First-principles data

1. RhCo2Ni2Al5 [P4/mmm], (110)-oriented surface, 4.0 Å film: HSE06 hybrid DFT (remark: doubtful) magnetic moment per atom 0.29 μB per atom
2. Cu2ZnSnS4 [I-4], Lu_Sn, 1 in 4: rev-vdW-DF2 calculated largest energy gap near the Fermi level 0.350 eV, calculated occupied-unoccupied gap 0.000 eV
3. Ba2CaPd3Bi4 [P-4m2], neutral Pd vacancy (5-fold site), 30-atom cell, from the pure elements: DFT (PBEsol) formation energy 0.95 eV
4. Mg4IrCu2 [R-3m], (0001) surface, 7.0 Å film: r2SCAN meta-GGA DOS near EF (about ±0.2 eV) 0.602 states/eV per atom
5. La4YGa5 [P4/mmm]: r2SCAN meta-GGA DOS near EF (about ±0.2 eV) 0.503 states/eV per atom
6. SrCO3 [P21/m]: r²SCAN-L V/N 13.3 Å³ per atom; vs measured: SrCO3 (Pnma): volume = 12.95 Å³/atom (diffraction)
7. NaMgIrH6 [F-43m], Mn_Ir, 1 in 4: r2SCAN meta-GGA ΔE_sub 3.22 eV
8. Au3Ga2Al [Pmmn]: DFT (PBEsol) (remark: without LO-TO splitting) highest optical phonon frequency at Γ 301 cm-1
9. Al6AsSb5 [C2]: PBEsol+D3 (remark: doubtful) average electron effective mass 0.23 m_e
10. cubic Y2O3, Au_Y (site 1 of 2), 1 in 16: HSE06 hybrid DFT (remark: doubtful: it includes the strain energy of another functional's geometry) ΔE_sub 11.19 eV
11. MgAgZn2 [I-4m2], Ag_Mg^{0}, 32-atom cell, from the pure elements: HSE06 hybrid DFT (remark: doubtful: it includes the strain energy of another functional's geometry) formation energy 0.11 eV
12. PtAu3, (11-20) slab, about 7 Å thick ({110} on the underlying cubic axes), with Pd for the outermost Au: DFT (PBEsol) work function 4.81 eV
13. HfNi2Si2 [I4/mmm]: AM05 DOS near EF (about ±0.4 eV) 0.535 states/eV per atom
14. TiTaNi2Al4 [Pmm2]: r2SCAN meta-GGA unit cell dimension a 2.940 Å, unit-cell edge length b 4.321 Å, unit cell dimension c 8.994 Å, crystallographic density Dx 6.600 g/cm3, mean nearest-neighbour (NN) spacing 2.531 Å, average nearest-neighbor distance around Al (CN = 12) 2.768 Å
15. ZnGeO3 [Pnma], Pt_Ge, 1 in 8: DFT (PBEsol) ΔE_sub 3.68 eV
16. Ba2LaO3, (001) film, about 12 Å thick (on the ordered crystal's own axes), with Ca for the outermost Ba: MS-B86bl calculated E_gap 0.00 eV
17. CaCu4SbAs [Cmmm]: MS0 (remark: doubtful: it includes the strain energy of another functional's geometry) ΔHf -0.31 eV/atom
18. MgLa2P2 [P4/mbm]: DFT (PBEsol) c33 149.2 GPa, c44 57.95 GPa, Voigt-Reuss-Hill Poisson ratio ν_VRH 0.236, longitudinal wave speed cL in a polycrystal 5.113 km/s, transverse wave speed cT in a polycrystalline solid 3.006 km/s, θD from elastic constants 347.0 K
19. PbZn3SSe3 [Pmm2]: HSE06 hybrid DFT V/N 25.6 Å³ per atom
20. Ba2Au3Si [Pmm2], neutral O interstitial, 24-atom cell: DFT-LDA DOS near EF (about ±0.4 eV) 0.419 states/eV per atom
21. Mg5In6Ga [Immm]: r2SCAN meta-GGA DOS near EF (about ±0.4 eV) 0.367 states/eV per atom
22. Co23B6 [Fm-3m], Si substituting for Co (next to 3 B), 1 in 23: DFT (PBEsol) ΔE_sub -0.38 eV
23. KSrBr3 [Cmcm], (100) surface, 8.8 Å film: SevenNet-l3i5 (machine-learned potential) specific surface energy 0.24 J/m^2
24. In4AlAs5 [I-4], (100)-oriented surface, 14.2 Å film: r²SCAN+rVV10 CBM depth below vacuum 3.83 eV